When MgLaPd4In2 (space group R-3m) is calculated with PBEsol+DMFT, the theoretical band-gap energy is 0.00 eV.

We ran PBEsol+DMFT on Co7Al2 (space group P-3m1) and found that its theoretical band-gap energy is 0.00 eV.

When trigonal Hg₂Cd₄S₃Se₃ (space group P3m1) (P = 1 GPa) is calculated with optB86b-vdW, the theoretical band-gap energy is 0.00 eV.

We ran HSE12s on orthorhombic U₃O₈ (space group Cmmm) (input structure: Cmmm, No. 65) (remark: doubtful) and found that its theoretical band-gap energy is 2.38 eV. As measured, U3O8 (Amm2) has a band gap of 1.89 eV (film, UV-vis spectroscopy).

We ran rev-vdW-DF2 on monoclinic W₂Mo₂Se₃Te₅ (space group Cm) (P = 8 GPa) and found that its theoretical band-gap energy is 0.35 eV.

When monoclinic Cu₂Tl₂SiGeSe₈ (space group C2) (lattice parameters set to Cu₂In₂SiGeSe₈ values) is calculated with DFT-HSE06, the theoretical band-gap energy is 1.24 eV.

We ran DFT-HSE06 on orthorhombic Na₂ZnBr₄ (space group Cmmm) and found that its theoretical band-gap energy is 4.48 eV.

We ran WC on rhombohedral LiOsF₆ (space group R-3) and found that its theoretical band-gap energy is 1.05 eV.

When rhombohedral Zr₃TiTe₈ (space group R-3m) (P = 1 GPa) is calculated with DFT (LDA), the theoretical band-gap energy is 0.00 eV.

We ran DFT-HSE06 on monoclinic Cd₂Hg₄S₃Se₃ (space group Cm) (biaxially strained by -0.8% in the (100) plane) and found that its theoretical band-gap energy is 0.56 eV.

When tetragonal Pd₂AgCu₃ (space group P4/mmm) is calculated with r²SCAN+SOC, the theoretical band-gap energy is 0.00 eV.

When trigonal Ba₃OS₂ (space group P-3m1) (P3m1 ordered phase, 33% dissimilar pairs) is calculated with DFT-HSE06, the theoretical band-gap energy is 3.09 eV.

When orthorhombic MnFeCo₂Ni₄ (space group Pmm2) is calculated with WC, the theoretical band-gap energy is 0.00 eV.

When orthorhombic AgAlS₂ (space group Pna2₁) (uniaxial [001] strain of +3%) is calculated with HSE12s, the theoretical band-gap energy is 3.34 eV. In experiments on unstrained AgAlS2 (chalcopyrite, I-42d), the band gap is 3.13 eV.

When monoclinic Ni₃AgSn₂Sb (space group Cm) (biaxially strained by +1.5% in the (100) plane) is calculated with DFT-HSE06, the theoretical band-gap energy is 0.00 eV.

When orthorhombic In₆S₂OSe₆ (space group Imm2) is calculated with DFT-PBEsol, the theoretical band-gap energy is 0.88 eV.

We ran DFT-HSE06 on ZrIrCuAl (space group P-43m) and found that its theoretical band-gap energy is 0.00 eV.

We ran DFT-HSE06 on Hf2NiSi2 (space group C2/m) (+2.4% biaxial strain in the (001) plane, other dimensions held) and found that its theoretical band-gap energy is 0.00 eV.

When tetragonal Tl₂MnSnTe₄ (space group I-42m) (biaxially strained by +1% in the (001) plane) is calculated with DFT-HSE06, the theoretical band-gap energy is 1.15 eV.

When trigonal Rb₂SnPbAsBi (space group P3m1) (P3m1 ordered phase, 50% dissimilar pairs) is calculated with DFT-PBEsol, the theoretical band-gap energy is 0.00 eV.

When SnGe2Pb2 (space group Imm2) is calculated with DFT-HSE06, the theoretical band-gap energy is 0.00 eV.

We ran vdW-DF2 on tetragonal MgAg₂SnSe₄ (space group I-42m) (biaxially strained by +0.75% in the (110) plane) and found that its theoretical band-gap energy is 0.00 eV.

When tetragonal Sc₂MnPt₉ (space group I4/mmm) is calculated with DFT-r2SCAN (remark: not the ground state), the theoretical band-gap energy is 0.00 eV.

We ran HSE06+D3(BJ) on monoclinic CF₄ (space group C2/c) and found that its theoretical band-gap energy is 11.61 eV.